Computed values

compound & symmetry & theory & calculated E_gap [eV] & observed \\
\hline
H1 La1 O2 & P21/m, #11 & PBEsol & 3.84 & - \\
InGaZnO4 & R3m & r²SCAN & 1.72 & InGaZnO4 (R-3m): band gap 3.27 eV (powder, optical gap) \\